ilmenite-type LiTaO3 in R-3; MACE-MPA-0 (machine-learned potential); atomic volume: 11.6 Å³/atom [experiment: LiTaO3 (R3c): volume 10.56 Å³/atom (diffraction)]